Calculated properties

cubic AuCaLiGe (No. 216) by PBEsol => magnetic moment 0.00 Bohr magnetons per atom
orthorhombic rubidium monophosphide (RbP) (No. 19), temperature: 300 by Boltzmann equation in PET-MAD, on a structure that the potential relaxed and DFT didn't => fractional contribution of the wave-like channel to κ_ph at room temperature from the BTE using a machine-learning potential (MLP) 26 %, four-phonon scattering fraction for heat-carrying phonons at room temperature (BTE, MLIP) 15 %, κ-weighted median phonon MFP (MLIP, BTE, 300 K) 2.7 nm
rhombohedral TaCaN2 (No. 166) by r2SCAN+rVV10, for the best-conducting or the mean polarisation => interband onset energy (interband ε₂ = 1, best-conducting or average polarisation) 0.61 eV, lowest plasmon energy for the electric field along the most conductive direction or averaged over directions 1.96 eV
trigonal AlFe2 (No. 164) by r2SCAN => highest magnetic moment on any atom 2.55 Bohr magnetons, magnetisation μ_0M 1.51 T, absolute value of the spin polarization at E_F 16 %, energy advantage of parallel spin alignment over the best alternative arrangement 111 meV per magnetic atom
LaI (Fm-3m) by r2SCAN+rVV10 => calculated E_gap 0.00 eV
Rb2TiO3 (Cmcm), gap: HSE06, wavelength: 589, thickness: 500 by r2SCAN with independent particles and HSE06's gap => polarization anisotropy of the absorption onset 0.87 eV, optical absorption coefficient α at 589 nm 0.00 per μm, ion-clamped dielectric constant within the independent-particle approximation (IPA) 3.25, Abbe coefficient 37.3
cubic TiLi3KSe4 (No. 215), temperature: 600, doping: 21 by a relaxation time of 10 fs in r2SCAN with spin-orbit coupling => power factor S²σ at optimal electron doping at 600 K for a relaxation time of 10 fs 23.4 μW/(cm K²), (S²σ)_max for hole doping (CRTA, τ = 10 fs, T = 600 K) 28.1 μW/(cm K²)
monoclinic Pb2BaS3 (No. 12) by r2SCAN+rVV10 => cell volume per atom 28.4 Å^3/atom
beta-tricalcium dinitride by HSE06 => calculated E_gap 1.71 eV [expt.: Ca3N2 (α, anti-bixbyite, Ia-3): band gap = 1.55 eV]
rhombohedral tantalum(IV) sulfide (TaS2) (No. 160) by optB86b-vdW => crystal density 7.09 g/cm^3, energy above the convex hull of competing phases 10 meV atom⁻¹, density of states at the Fermi level 0.54 per eV per atom [expt.: TaS2 (hexagonal): density = 6.86 g/cm³ (298 K)]
cubic IrCr6Si (No. 200), no spin by r2SCAN => cell volume per atom 11.8 Å^3/atom
hexagonal AlNb4C3 (No. 194) by r2SCAN => crystal density 6.95 g/cm^3, energy above the convex hull of competing phases 10 meV atom⁻¹, cohesive energy 7.17 eV per atom, density of states at the Fermi level 0.28 per eV per atom [expt.: density = 7.06 g/cm³ (theoretical density from lattice parameters)]
tetragonal Mg4P2Te (No. 119) by HSE06 => calculated minimum vertical gap between the valence and conduction bands 2.52 eV, crystal density 2.71 g/cm^3, energy above the convex hull of competing phases 77 meV atom⁻¹
Pb3Bi2 (R-3m) by r2SCAN+rVV10 => cell volume per atom 30.5 Å^3/atom
trigonal Al2Mg2Se5 (No. 164) by r2SCAN+rVV10 => crystal density 3.97 g/cm^3, energy above the convex hull of competing phases 17 meV atom⁻¹, cohesive energy 3.94 eV per atom
monoclinic lead fluoride sulfate (Pb2(SO4)F2) (No. 15) by r2SCAN => cell volume per atom 14.5 Å^3/atom [expt.: volume = 14.53 Å³/atom (diffraction)]
monoclinic CrRbCl3 (No. 12) by r2SCAN+rVV10 => crystal density 3.16 g/cm^3, cohesive energy 3.54 eV per atom
CaMg2Rh (Cmcm) by r2SCAN => magnetic moment 0.00 Bohr magnetons per atom
monoclinic PtNiP4 (No. 14) by r2SCAN+rVV10 => crystal density 7.20 g/cm^3, energy above the convex hull of competing phases 27 meV atom⁻¹, cohesive energy 4.80 eV per atom
rhombohedral NiHgBr4 (No. 166) by HSE06 => calculated minimum vertical gap between the valence and conduction bands 3.23 eV
orthorhombic germyl chloride (GeH3Cl) (No. 36) by HSE06 => calculated E_gap 6.02 eV
Os2Rh (P63/mmc) by r2SCAN => formation energy 0.02 eV per atom
hexagonal GaSrSi (No. 194) by linear response in PBEsol => λ 1.52
tetragonal InTl2 (No. 139) by r2SCAN => cell volume per atom 28.9 Å^3/atom